DFT results

monoclinic AmC2LiN4 (P21/m) by r2SCAN meta-GGA → volume per atom 12.1 A^3/atom
cubic AgPd (Fd-3m) by r2SCAN meta-GGA → elastic stiffness constant C11 179 GPa, elastic stiffness constant C12 125 GPa, elastic stiffness constant C44 67.7 GPa
orthorhombic AcBr2I (Cmcm) by r2SCAN+rVV10 shifted to the HSE06 gap → refractive index extrapolated to infinite wavelength 2.10, ε∞ 4.42, refractive index n (λ = 589 nm) 2.17, long-wavelength Δn 0.060, Δn(589 nm) 0.068, Abbe coefficient 25
monoclinic indium sulfide bromide (P21/c) by r2SCAN+rVV10 shifted to the HSE06 gap → index of refraction at 589 nm along a principal axis tilted 4° from a 2.26, refractive index at 589 nm for light polarized nearly perpendicular to the ab plane 2.37, index of refraction along b at a wavelength of 589 nm 2.41
tetragonal Ba3Mn2S7 (I4/mmm) by r2SCAN meta-GGA → ρλ along the worst axis 271 ×10⁻¹⁶ Ω m², spin polarisation of the current 87 %
triclinic Cl8CrRbSn2 (P-1) by r2SCAN+U+rVV10 → Cr-site μ_spin magnitude (incl. SOC) 2.73 μ_B
rhombohedral MnSe6V3 (R3) by r2SCAN meta-GGA → modulus of rigidity 39.5 GPa, elastic modulus (E) 102 GPa, lateral contraction ratio ν 0.29, density ρ 5.55 g cm⁻³, bulk modulus of elasticity 79.2 GPa, universal anisotropy 0.29
tetragonal Ag3SnY4 (I4/mmm) by r2SCAN meta-GGA → EFG Vzz (Y) -0.68 ×10²¹ V/m², EFG asymmetry (Y) 0.43, EFG Vzz (Sn) -2.18 ×10²¹ V/m², EFG asymmetry (Sn) 0.00
orthorhombic F3KO2W (Imma) by r2SCAN meta-GGA → average atomic basin volume of potassium from Bader analysis 22.2 Å3, average atomic basin volume of tungsten from Bader analysis 9.2 Å3, average atomic basin volume of oxygen from Bader analysis 18.2 Å3, average atomic basin volume of fluorine from Bader analysis 15.2 Å3
trigonal AgCl6Cs2Ru (P-3m1) by r2SCAN+rVV10 → minimum ruthenium–chlorine bond distance d_min 2.40 Å, minimum silver–chlorine bond distance d_min 2.69 Å, minimum cesium–chlorine bond distance d_min 3.58 Å
triclinic C7H11N3O2S (P-1) by r2SCAN+rVV10 → volume per atom 9.3 A^3/atom [expt.: volume = 9.69 Å³/atom (273 K, diffraction)]
tetragonal Ag2CuSe4Sn (I-4) by r2SCAN+rVV10 → modulus of rigidity 12.0 GPa, elastic modulus (E) 33.7 GPa, lateral contraction ratio ν 0.41, density ρ 5.92 g cm⁻³, bulk modulus of elasticity 59.8 GPa, universal anisotropy 1.3
rhombohedral AlF6InNa2 (R3) by r2SCAN meta-GGA → avg. Bader charge (Na) 0.90 e, avg. Bader charge (In) 0.93 e, avg. Bader charge (Al) 2.63 e, avg. Bader charge (F) -0.89 e
monoclinic Ag3Br2F6Mn (C2/m) by r2SCAN+U → magnetic moment on the manganese atom 2.52 μ_B, magnetic moment on the bromine atom -0.11 μ_B
monoclinic S4Tl2TmY (P2/m) by r2SCAN+rVV10 → number of electrons in occupied 6s states per Tl atom 1.9, normalized first moment of the occupied Tl 6s projected density of states about the VBM -4.63 eV, number of electrons in occupied 6p states per Tl atom 0.9, number of electrons in occupied 5d states per Tm atom 1.8, number of electrons in occupied 4d states per Y atom 1.8, number of electrons in occupied 3p states per S atom 4.7
brannerite-type MgV2O6 (C2/m) by r2SCAN shifted to the HSE06 gap → direct absorption onset at α = 1 μm⁻¹ 4.17 eV, calculated absorption onset relative to the band gap 0.01 eV, direct absorption onset at α = 10 μm⁻¹ 4.38 eV, absorption coefficient at 589 nm from direct transitions 0.00 per μm, theoretical maximum power conversion efficiency of a 0.5 μm thick solar cell from direct absorption 0.0 %
monoclinic PtSr2Zn2 (C2/m) by r2SCAN meta-GGA → Fermi-level DOS including spin-orbit effects 0.60 per eV per atom
cementite (Fe3C) (Pnma) by r2SCAN meta-GGA → energy width ΔE of the hyperbolic window 0.00 eV, avg. Im ε_inter for λ from 800 to 2500 nm 48
monoclinic C14H8AuFeN7 (C2/m) by r2SCAN+rVV10 → volume per atom 11.2 A^3/atom
monoclinic FeLi4O6Te (C2) by r2SCAN+U → ΔEf -1.91 eV atom⁻¹
tetragonal Ge2Ni2Tm (I4/mmm) by r2SCAN meta-GGA → electronic DOS at the Fermi energy 0.59 per eV per atom
CaIn2SnO6 (R3) by r2SCAN meta-GGA → ΔEf -2.14 eV atom⁻¹
hexagonal Al3Cu2NiSc3 (P-62m) by r2SCAN meta-GGA → minimum nickel–aluminum bond distance d_min 2.45 Å, minimum copper–aluminum bond distance d_min 2.67 Å, minimum scandium–copper bond distance d_min 2.73 Å
tetragonal Al3CaSi (I4mm) by r2SCAN meta-GGA → CIE L* 81, a* (CIELAB colour) -4, CIELAB b* 2, CIELAB chroma C* 5